Calculated properties

PBE+U run on KAgCrF6 (space group Imma) finished: formation energy = -2.54 eV per atom
PET-OMat-S (machine-learned potential) run on hexagonal TaSiC₂ (space group P6₃mc), at 9 GPa finished: volume = 11.9 Å³ per atom
LDA+SOC run on Nb₂CAs MAX phase, -1.2% biaxial strain in the (0001) plane finished: density of states within about 0.2 eV of the Fermi level = 0.379 states/eV per atom
PBE run on hexagonal PdNiSi (space group P6̄2m) (remark: doubtful: it includes the strain energy of another functional's geometry) finished: formation energy = -0.60 eV per atom
PBE run on orthorhombic Sc₅In₃N₈ (space group Pmm2), +0.8% uniaxial strain along [010] finished: volume = 12.1 Å³ per atom
PBE+D3(BJ) run on orthorhombic Cd₃Cu₅O₈ (space group Imm2) finished: formation energy = -0.55 eV per atom
WC run on Fe3CoNi2 (space group P3m1) finished: calculated band gap = 0.00 eV
r2SCAN run on orthorhombic TiIrO₄ (space group Cmmm) finished: density of states within about 0.2 eV of the Fermi level = 0.368 states/eV per atom
PET-OMat-S (machine-learned potential) run on orthorhombic CoAgCu (space group Imm2) (remark: without LO-TO splitting) finished: highest zone-center phonon frequency = 220 cm⁻¹
PET-OMat-S+D3(BJ) (machine-learned potential) run on tetragonal Sc₄InN₅ (space group I4/mmm), +3% uniaxial strain along [110] finished: volume = 11.7 Å³ per atom
MACE-MPA-0 (machine-learned potential) run on tetragonal SiGe (space group I4̄m2), +1% uniaxial strain along [110] finished: volume = 21.8 Å³ per atom
PET-OMat-S (machine-learned potential) run on cubic Sb (space group Im3̄m) finished: shear modulus (Hill average) = 17.27 GPa, Young's modulus (Hill average) = 47.38 GPa, elastic constant C11 = 82.15 GPa, elastic constant C12 = 51.32 GPa, elastic constant C44 = 18.63 GPa, Poisson's ratio (Hill average) = 0.372 [measured: Sb (A7, R-3m): shear modulus 20.7 GPa; Sb (R-3m): Young's modulus 77.9 GPa (298 K); Sb (rhombohedral, R-3m): Poisson's ratio 0.33 (polycrystal, derived from measured elastic moduli)]
PBE run on cubic LaAlO₃, +2% uniaxial strain along [110] (remark: without LO-TO splitting) finished: highest zone-center phonon frequency = 656 cm⁻¹
rev-vdW-DF2 run on high cristobalite (SiO₂), at 3 GPa finished: mean electron effective mass = 1.50 electron masses [measured: SiO2 (amorphous): electron mass 0.5 m_e (film, tunnelling effective mass, thermally grown thin oxide, Fowler-Nordheim tunnelling)]
PET-MAD-S 1.6 (machine-learned potential) run on PbHgSe₂, atomically thin sheet finished: lowest optical phonon at the zone centre (negative if imaginary) = 11.86 cm⁻¹
PBE run on rhombohedral PbFe₂TiO₆ (space group R3), on the lattice of PbFe2SnO6 finished: hole mass (harmonic mean over directions) = 1.781 m_e, largest spin moment on one atom = 3.767 μB
CHGNet 0.3.0 (machine-learned potential) run on CsCl-type FeAl, +1.2% biaxial strain in the (001) plane finished: lowest optical phonon at the zone centre (negative if imaginary) = 246.4 cm⁻¹
PBE+D3(BJ) run on monoclinic WMo₄S₁₀ (space group Cm), +3% biaxial strain in the (100) plane finished: hole mass (harmonic mean over directions) = 0.682 m_e, energy relative to the unstrained cell = 15.13 meV/atom, mean in-plane stress, positive in tension = 4.533 GPa
PBEsol run on monoclinic InVO4 (space group C2/m) finished: shortest distance from In to another atom = 2.089 Å
AM05 run on monoclinic Cd₄SSe₂Te (space group Cm) finished: calculated band gap = 0.49 eV
PET-MAD-S 1.6 (machine-learned potential) run on orthorhombic TiWO₅ (space group Pmn2₁) finished: volume = 13.1 Å³ per atom
r2SCAN run on tetragonal Ba₂ScNbO₆ (space group P4/mmm) (remark: doubtful: it includes the strain energy of another functional's geometry) finished: formation energy = -3.41 eV per atom
SCAN run on tetragonal Ba₂RuTaO₆ (space group P4/mmm) finished: net magnetic moment = 0.00 μB per atom
PET-OMAD-S (machine-learned potential) run on W2MoSi6 (space group C222), +2.4% biaxial strain in the (100) plane, other dimensions held finished: energy relative to the unstrained cell = 23.74 meV/atom, mean in-plane stress, positive in tension = 11.14 GPa
PBE run on NiO2 (space group Fd-3m) finished: lattice constant a = 7.984 Å, density = 4.735 g/cm³, mean distance to the nearest neighbour = 1.887 Å, shortest distance from O to its first shell of neighbours = 1.887 Å, longest distance from O to its first shell of neighbours = 1.887 Å
HSE06 run on cubic SnSi₇ (space group P4̄3m), +1% biaxial strain in the (001) plane finished: calculated band gap = 0.71 eV
GFN1-xTB (tight binding) run on monoclinic GaAl₄P₅ (space group Cm), +2% biaxial strain in the (001) plane finished: volume = 22.1 Å³ per atom
MACE-MPA-0 (machine-learned potential) run on tetragonal Pt₂ZnAg (space group P4/mmm), -1% biaxial strain in the (001) plane finished: energy relative to the unstrained cell = 1.635 meV/atom, mean in-plane stress, positive in tension = -1.706 GPa
PBE run on tetragonal MgSnN₂ (space group I4̄2d) finished: lowest optical phonon at the zone centre (negative if imaginary) = 160.5 cm⁻¹
GLLB-SC run on monoclinic Ga₂PAs (space group Cm), +0.8% uniaxial strain along [001] finished: calculated band gap = 1.63 eV [measured: unstrained Ga2PAs (alloy, F-43m): band gap 2.0 eV (300 K)]
PBEsol run on HfZrSn₂Te₈, atomically thin sheet finished: density of states within about 0.2 eV of the Fermi level = 0.388 states/eV per atom
r2SCAN run on HfNbTi2Si4 (space group Pmmm), at 2 GPa finished: density of states within about 0.2 eV of the Fermi level = 0.516 states/eV per atom